Computed values

At the PBE+U level, orthorhombic Er$_2$EuS$_4$ (Pnma) shows an a-axis length of 11.96 Å, a lattice parameter b of 3.958 Å and a unit cell dimension c of 14.23 Å. At the PBE+D3(BJ) level, tetragonal SnCdO$_2$ (P4mm) shows an a-axis length of 3.967 Å, a unit cell dimension c of 4.326 Å, a density of 6.418 g cm⁻³ and a mean NN distance of 2.221 Å. According to PBE, a freestanding sheet of vanadium disulfide (VS$_2$) (remark: doubtful) has an a-axis length of 3.196 Å. In experiments on GeSe (Pnma), a = 10.82, b = 3.85, c = 4.4 Å (diffraction, on the paper's own axes). In experiments on unstrained GeSe (Pnma), the density is 5.6 g/cm³. At the rev-vdW-DF2 level, alpha-germanium monoselenide (Pnma) (-1.5% [001] uniaxial strain) shows an a-axis length of 11.11 Å, a lattice parameter b of 3.924 Å, a unit cell dimension c of 4.305 Å, a density of 5.367 g cm⁻³, a mean NN distance of 2.580 Å and a shortest Ge nearest-neighbour distance of 2.580 Å. At the PBE level, trigonal Sc$_2$InN$_3$ (P$\bar{3}$m1) ((0001) plane strained biaxially by +1.6%) shows an a-axis length of 3.299 Å, a unit cell dimension c of 7.787 Å, a density of 5.585 g cm⁻³, a mean NN distance of 2.286 Å, a shortest Sc nearest-neighbour distance of 2.267 Å and a d$_{max}$ from Sc to its first coordination shell of 2.300 Å. According to PBE, orthorhombic Ta$_2$LiRbO$_6$ (Amm2) ((001) plane strained biaxially by -2%) has an a-axis length of 7.814 Å, a lattice parameter b of 5.564 Å, a unit cell dimension c of 5.894 Å, a density of 7.131 g cm⁻³, a mean NN distance of 2.002 Å and a shortest Li nearest-neighbour distance of 1.927 Å. At the PBEsol level, orthorhombic NiPd$_2$Co$_2$Fe$_5$ (Amm2) (-2% [100] uniaxial strain) shows an a-axis length of 2.633 Å, a lattice parameter b of 4.165 Å, a unit cell dimension c of 21.60 Å, a density of 9.374 g cm⁻³, a mean NN distance of 2.423 Å and a shortest Co nearest-neighbour distance of 2.316 Å. At the PBEsol level, hexagonal MoNbN$_2$ (P$\bar{6}$m2) ((0001) plane strained biaxially by -1%) shows an a-axis length of 2.903 Å, a unit cell dimension c of 5.486 Å, a density of 8.997 g cm⁻³, a mean NN distance of 2.157 Å, a shortest Mo nearest-neighbour distance of 2.148 Å and a d$_{max}$ from Mo to its first coordination shell of 2.148 Å. According to LDA, hexagonal YDy (P$\bar{6}$m2) has an a-axis length of 3.479 Å, a unit cell dimension c of 5.501 Å, a density of 7.242 g cm⁻³ and a mean NN distance of 3.406 Å. Experiment gives unstrained CrN (B1, Fm-3m) a density of 6.1 g/cm³ (X-ray density). At the PBE level, hexagonal chromium mononitride (CrN) (P$\bar{6}$m2) ((11$\bar{2}$0) plane strained biaxially by +2.4%) shows an a-axis length of 2.722 Å, a unit cell dimension c of 2.659 Å, a density of 6.537 g cm⁻³, a mean NN distance of 2.038 Å, a shortest Cr nearest-neighbour distance of 2.038 Å and a d$_{max}$ from Cr to its first coordination shell of 2.069 Å. According to PBEsol, Pb2ZrTiO6 (P21/c) has an a-axis length of 8.077 Å, a lattice parameter b of 5.672 Å, a unit cell dimension c of 5.653 Å, a density of 8.329 g cm⁻³, a mean NN distance of 2.110 Å and a conventional-cell β of 90.26 degrees. At the PBE level, HfTi3O8 (Cm) (-2.25% biaxial strain in the (001) plane) shows an a-axis length of 12.37 Å, a lattice parameter b of 3.772 Å, a unit cell dimension c of 8.931 Å, a density of 4.919 g cm⁻³, a mean NN distance of 1.851 Å and a shortest Ti nearest-neighbour distance of 1.752 Å. According to PBEsol, tetragonal FeRuSr$_2$O$_6$ (P4/mmm) (+0.75% [110] uniaxial strain) has an a-axis length of 5.528 Å, a unit cell dimension c of 3.790 Å, a density of 6.140 g cm⁻³, a mean NN distance of 2.078 Å, a shortest Sr nearest-neighbour distance of 2.715 Å and a d$_{max}$ from Sr to its first coordination shell of 2.764 Å. At the PBEsol level, Ir2PtPdSi4 (Pm) (-1.2% biaxial strain in the (001) plane) shows an a-axis length of 5.357 Å, a lattice parameter b of 3.482 Å, a unit cell dimension c of 6.093 Å, a density of 11.66 g cm⁻³, a mean NN distance of 2.395 Å and a shortest Pt nearest-neighbour distance of 2.395 Å. At the PBEsol level, tetragonal MoWO$_6$ (P4cc) shows an a-axis length of 5.199 Å, a unit cell dimension c of 7.975 Å, a density of 5.789 g cm⁻³, a mean NN distance of 1.812 Å, a shortest W nearest-neighbour distance of 1.750 Å and a d$_{max}$ from W to its first coordination shell of 1.896 Å. Experiment gives TiSi (Pnma) a = 6.55, b = 3.64, c = 4.99 Å (published cell of synthetic TiSi, on the paper's own axes) and a density of 4.32 g/cm³ (X-ray). According to PBEsol, FeB-type titanium monosilicide (Pnma) has an a-axis length of 6.455 Å, a lattice parameter b of 3.622 Å, a unit cell dimension c of 4.963 Å, a density of 4.348 g cm⁻³ and a mean NN distance of 2.468 Å. At the r²SCAN level, Sc2PCl (Fmmm) shows an a-axis length of 6.988 Å, a lattice parameter b of 7.490 Å, a unit cell dimension c of 12.46 Å, a density of 3.185 g cm⁻³, a mean NN distance of 2.619 Å and a shortest Cl nearest-neighbour distance of 2.548 Å. According to PBEsol, rhombohedral ZnSrSeTe (R3m) has an a-axis length of 4.222 Å, a unit cell dimension c of 20.65 Å, a density of 5.619 g cm⁻³ and a mean NN distance of 2.865 Å. In the lab, unstrained Ga4Na (I4/mmm) shows a = 4.23, c = 11.272 Å (diffraction). According to PBEsol, tetragonal Ga$_4$Na (I4/mmm) ((001) plane strained biaxially by -3.6%) has an a-axis length of 4.051 Å, a density of 5.344 g cm⁻³, a shortest Na nearest-neighbour distance of 3.124 Å and a lattice strain perpendicular to the (001) planes of 1.637 %. At the PBE level, tetragonal Ti$_2$PbSrO$_6$ (P4/mmm) ((001) plane strained biaxially by -2.4%) shows an a-axis length of 3.855 Å, a unit cell dimension c of 8.061 Å, a density of 6.742 g cm⁻³, a mean NN distance of 2.105 Å, a shortest Ti nearest-neighbour distance of 1.928 Å and a d$_{max}$ from Ti to its first coordination shell of 2.038 Å. At the PBEsol level, orthorhombic SiGe$_9$ (Imm2) ((100) plane strained biaxially by -1.5%) shows an a-axis length of 4.041 Å, a lattice parameter b of 19.71 Å, a unit cell dimension c of 5.564 Å, a density of 5.110 g cm⁻³, a mean NN distance of 2.416 Å and a shortest Si nearest-neighbour distance of 2.384 Å. Experimentally, NiF2 (P42/mnm) has a = 4.651, c = 3.084 Å (tetragonal) and a density of 4.7 g/cm³ (tetragonal). According to r²SCAN, rutile NiF2 (P42/mnm) has an a-axis length of 4.644 Å, a unit cell dimension c of 3.063 Å, a density of 4.861 g cm⁻³, a mean NN distance of 1.989 Å, a shortest Ni nearest-neighbour distance of 1.989 Å and a d$_{max}$ from Ni to its first coordination shell of 2.006 Å. In experiments on CrSb (P63/mmc) at ambient pressure, the density is 7.11 g/cm³. In experiments on CrSb (β hP4, P63/mmc) at ambient pressure, a = 4.14 Å. At the PBEsol level, NiAs-type chromium antimonide (at p = 10 GPa) shows an a-axis length of 3.831 Å, a unit cell dimension c of 5.559 Å, a density of 8.167 g cm⁻³, a mean NN distance of 2.612 Å, a shortest Sb nearest-neighbour distance of 2.612 Å and a d$_{max}$ from Sb to its first coordination shell of 2.612 Å. At the PBEsol level, Bi2RuFeO6 (R3) (+2% biaxial strain in the (0001) plane) shows an a-axis length of 5.730 Å, a unit cell dimension c of 12.85 Å, a density of 9.147 g cm⁻³, a mean NN distance of 2.089 Å, a shortest Fe nearest-neighbour distance of 1.998 Å and a d$_{max}$ from Fe to its first coordination shell of 2.109 Å. At the PBEsol level, tetragonal MoWGeSi$_3$ (P4mm) shows an a-axis length of 3.227 Å, a unit cell dimension c of 7.921 Å, a density of 8.792 g cm⁻³ and a mean NN distance of 2.596 Å. According to PBEsol, orthorhombic VHf$_2$N$_3$ (Immm) (non-spin-polarized) has an a-axis length of 3.112 Å, a lattice parameter b of 4.391 Å, a unit cell dimension c of 9.281 Å, a density of 11.78 g cm⁻³ and a mean NN distance of 2.174 Å. When InN (P63mc) is measured, a = 3.545 Å (300 K) and the density is 6.88 g/cm³ (hexagonal, 298 K). According to PBE, w-indium(III) nitride has an a-axis length of 3.573 Å, a unit cell dimension c of 5.777 Å, a density of 6.699 g cm⁻³, a mean NN distance of 2.179 Å and a shortest interatomic distance involving In of 2.179 Å. In experiments on NbPO5 (Pnma), a = 11.304, b = 5.316, c = 6.64 Å (diffraction, on the paper's own axes). According to PBEsol, orthorhombic NbPO5 (Pnma) has an a-axis length of 11.34 Å, a lattice parameter b of 5.373 Å, a unit cell dimension c of 6.726 Å, a density of 3.305 g cm⁻³, a mean NN distance of 1.636 Å and a shortest P nearest-neighbour distance of 1.527 Å. According to PBEsol, hexagonal Al$_2$Zn$_2$O$_5$ (P6$_3$/mmc) has an a-axis length of 3.087 Å, a unit cell dimension c of 22.31 Å, a density of 4.774 g cm⁻³, a mean NN distance of 1.915 Å, a shortest Zn nearest-neighbour distance of 1.941 Å and a d$_{max}$ from Zn to its first coordination shell of 1.970 Å. At the PBEsol level, monoclinic HZO (HfZrO$_4$) (Pc) shows an a-axis length of 5.027 Å, a lattice parameter b of 5.230 Å, a unit cell dimension c of 5.048 Å, a density of 8.351 g cm⁻³, a mean NN distance of 2.060 Å and a conventional-cell β of 90.37 degrees. In experiments on SnAuSc (F-43m), a = 6.419 Å (MgAgAs type). At the PBE level, half-Heusler SnAuSc (F$\bar{4}$3m) shows an a-axis length of 6.512 Å, a density of 8.675 g cm⁻³ and a mean NN distance of 2.820 Å. According to PBE, Ge5C3 (Amm2) (at 10 GPa) has an a-axis length of 3.221 Å, a lattice parameter b of 6.896 Å, a unit cell dimension c of 10.14 Å, a density of 5.885 g cm⁻³, a mean NN distance of 1.937 Å and a shortest Ge nearest-neighbour distance of 1.956 Å.